Simulation summary

HSE run on Sc4PdNi2Zn(10-10) surface (space group R-3m), 6.5 Å film finished: density of states within about 0.2 eV of the Fermi level = 0.563 states/eV per atom
GGA-PBEsol run on Au2Cu3(0001) surface (space group R-3m), 7.1 Å film (remark: doubtful) finished: density of states within about 0.2 eV of the Fermi level = 0.230 states/eV per atom
BEEF-vdW run on Y4CTe2(110) surface (space group C2/m), 10.9 Å film finished: density of states within about 0.2 eV of the Fermi level = 0.701 states/eV per atom
HSE run on USbTe (space group P4/nmm) finished: density of states within about 0.2 eV of the Fermi level = 0.409 states/eV per atom, spin polarisation near the Fermi level = 49.09 %, largest spin moment on one atom = 2.616 μB; vs expt.: ordered moment 1.93 μB (tetragonal P4/nmm, single crystal, for U, magnetization)
GGA-PBEsol run on CoPtNi3Al3(110) surface (space group P4mm), 6.0 Å film finished: density of states within about 0.2 eV of the Fermi level = 0.805 states/eV per atom
r²SCAN run on AgCuAl3 (space group I4mm), (110) surface, 4.0 Å film (remark: doubtful) finished: density of states within about 0.2 eV of the Fermi level = 0.416 states/eV per atom
r²SCAN run on Y2HfN3 (space group I4/mmm) finished: density of states within about 0.2 eV of the Fermi level = 0.178 states/eV per atom
r2SCAN+SOC run on EuIn4, (110) film, about 9 Å thick finished: density of states within about 0.2 eV of the Fermi level = 0.708 states/eV per atom, largest spin moment on one atom = 6.584 μB, largest orbital moment on one atom, in size = 0.232 μB
HISS run on Zr2CrN3(010) surface (space group Immm), 9.0 Å film finished: density of states within about 0.2 eV of the Fermi level = 0.197 states/eV per atom, spin polarisation near the Fermi level = -27.34 %, largest spin moment on one atom = 3.163 μB
r²SCAN run on Pt2Ni3B2(110) surface (space group C2/m), 8.4 Å film finished: density of states within about 0.2 eV of the Fermi level = 0.578 states/eV per atom
HSE run on GdFeC2 (space group Amm2) finished: density of states within about 0.2 eV of the Fermi level = 0.207 states/eV per atom, spin polarisation near the Fermi level = -1.32 %, largest spin moment on one atom = 6.990 μB
LDA run on FeIr2Rh, (100)-cut slab, about 8 Å thick ({110} on the underlying tetragonal axes), with Ru for the outermost Fe finished: density of states within about 0.2 eV of the Fermi level = 1.393 states/eV per atom, spin polarisation near the Fermi level = -0.57 %, largest spin moment on one atom = 2.309 μB
r2SCAN+SOC run on Ta5Nb4Pd (space group P4/mmm) finished: density of states within about 0.2 eV of the Fermi level = 1.060 states/eV per atom
r2SCAN+D3(BJ)-ATM run on CaMg2Cu2(100) surface (space group I4/mmm), 4.2 Å film (remark: doubtful) finished: density of states within about 0.2 eV of the Fermi level = 0.407 states/eV per atom
r²SCAN run on Nb3MoAl2C2 (space group P3m1) finished: density of states within about 0.2 eV of the Fermi level = 0.373 states/eV per atom
LDA run on delta-Al3Ni2 finished: density of states within about 0.2 eV of the Fermi level = 0.266 states/eV per atom